formula	space group	system	theory	remark	result	observed
tetragonal LiCd2GaS4	I-42m	-	SevenNet-0 (machine-learned potential)	-	min. optical phonon freq. at Γ (imag. as negative) 65.94 cm-1	-
rhombohedral NaLi2Sb	R3m	-	RPA@r²SCAN	doubtful: it includes the strain energy of another functional's geometry	formation energy per atom -0.64 eV atom⁻¹	-
TiSn5In2O2	I4/mmm	-	MGGAC	-	mean density of states in a window of roughly ±0.4 eV centred on EF 0.470 states/eV per atom	-
tetragonal TaIr	I41/amd	-	PBEsol	-	ΘD (elastic) 300.3 K	-
VRu2Zn	Fm-3m	at 10 GPa	PBEsol	-	min. optical phonon freq. at Γ (imag. as negative) 179.8 cm-1	-
tetragonal WPtNi2	I-4m2	-	PBEsol	-	c13 230.2 GPa; c33 439.5 GPa; c44 150.9 GPa; Poisson's ratio (Hill) 0.328; vL (polycrystal) 5.234 km s⁻¹; transverse wave speed cT in a polycrystalline solid 2.647 km s⁻¹	-
tetragonal MgAg2SnS4	P-42m	-2% biaxial strain parallel to (001)	DSH	-	computed bandgap 2.27 eV	-
rhombohedral Pb2SnNbO6	R3m	-	HSE03	-	mean atomic volume 14.7 Å³/atom	-
rhombohedral Cs4BeP2	R-3m	-	r2SCAN	-	cell parameter a 6.108 angstrom; lattice constant c 26.55 angstrom; density 3.498 g/cm3; average nearest-neighbor distance 2.915 angstrom	-
rhombohedral Bi2Te3	R-3m	-3.6% uniaxial strain along [1-100], other dimensions held	r²SCAN+D4	-	computed minimum direct band gap 0.647 eV	unstrained Bi2Te3 (R-3m): smallest direct gap 0.18 eV
tetragonal ZrS	P4/nmm	-	rev-vdW-DF2	doubtful	⟨vF⟩ 4.859 10⁵ m/s	-
orthorhombic Ba4ZnCd3Sn4	Imm2	-	HISS	-	mean atomic volume 33.8 Å³/atom	-
trigonal CsHgBiF6	P3	-	SevenNet-l3i5 (machine-learned potential)	without LO-TO splitting	top zone-centre optical mode 373 cm-1	-
orthorhombic Cs3PO2S2	Imm2	-	PBEsol+U	-	computed minimum direct band gap 3.148 eV	-
In2Ge2Ga2Te5Se	Amm2	-	PET-MAD-S 1.6 (machine-learned potential)	-	Γ-point frequency of the computational cell's topmost phonon branch 184.0 cm-1	-
NaInS2	P-3m1	-	PET-OMat-S (machine-learned potential)	without LO-TO splitting	top zone-centre optical mode 272 cm-1	NaInS2 (rhombohedral layered, R-3m): highest zone-centre phonon 293 cm⁻¹ (film, 300 K, Raman)